When alpha-quartz germanium oxide is calculated with r2SCAN+rVV10, the atomic volume is 13 A^3/atom. In the lab, GeO2 (P3121) shows a volume of 13.54 Å³/atom (298 K, diffraction).
When trigonal Nb6Mn3O11 [P-3m1] is calculated with r2SCAN meta-GGA (remark: the magnetic order is undecided), the maximum local magnetic moment is 4.14 Bohr magnetons, the magnetic polarization J is 0.24 T and the energy of the lowest non-ferromagnetic order relative to the ferromagnetic state is -46 meV per magnetic atom.
We ran r2SCAN meta-GGA on a neutral Ga vacancy in GaCrO3 [R-3] and found that its vacancy-induced change in total magnetic moment is 1 Bohr magnetons.
We ran r2SCAN meta-GGA on CaAl2S4 [Imma] and found that its total magnetic moment per atom is 0.0 μ_B/atom.